At the EAM (force field) level, CuCoNi (I4mm) shows a bulk modulus B of 157 GPa.
At the MACE-MPA-0 (machine-learned potential) level, InAlAsBi (P3m1, no. 156) shows a bulk modulus B of 40 GPa.
According to SevenNet-0 (machine-learned potential), SnZnCdO4 (Pmma, no. 51) has a bulk modulus B of 132 GPa.
According to GGA-PBE, tungsten mononitride (P6_3mc, no. 186) has a bulk modulus B of 303 GPa. In the lab, WN (P-6m2) shows a bulk modulus of 383 GPa.
At the PET-OMAD-S (machine-learned potential) level, Al3P2As (P3m1, no. 156) shows a bulk modulus B of 78 GPa.
According to SevenNet-l3i5+D3(BJ) (machine-learned potential), MoSeTe (P-6m2, no. 187) has a bulk modulus B of 46 GPa.
At the GGA-PBEsol level, YScLa2O6 (P2_1/c, no. 14) shows a bulk modulus B of 156 GPa.
At the PET-OMAD-S (machine-learned potential) level, InAl3N4 (I4/mmm, no. 139) shows a bulk modulus B of 230 GPa.
According to SevenNet-l3i5 (machine-learned potential), Mg6As2BiSb (Ama2, no. 40) has a bulk modulus B of 37 GPa.
According to DFT-LDA, Mg2ZrSnO6 (P4/mmm) has a bulk modulus B of 178 GPa.
According to PET-OMAD-S (machine-learned potential), In8PAs7 (Pm) has a bulk modulus B of 55 GPa.
According to MACE-MPA-0 (machine-learned potential), AuCuSi4Sn4 (C2, no. 5) has a bulk modulus B of 61 GPa.
According to PET-OMat-S (machine-learned potential), Al2Co4NbTi (Pmm2, no. 25) has a bulk modulus B of 164 GPa.
At the rVV10 level, Bi5AsSe3Te3 (P3m1, no. 156) shows a bulk modulus B of 39 GPa.
At the PET-MAD-S 1.6+D3(BJ) (machine-learned potential) level, cubic perovskite calcium titanate shows a bulk modulus B of 193 GPa. When CaTiO3 (Pnma) is measured, the bulk modulus is 175 GPa (ultrasonic interferometry).
According to DFT-LDA, inverse perovskite PbBa3O (Pm-3m, no. 221) has a bulk modulus B of 43 GPa.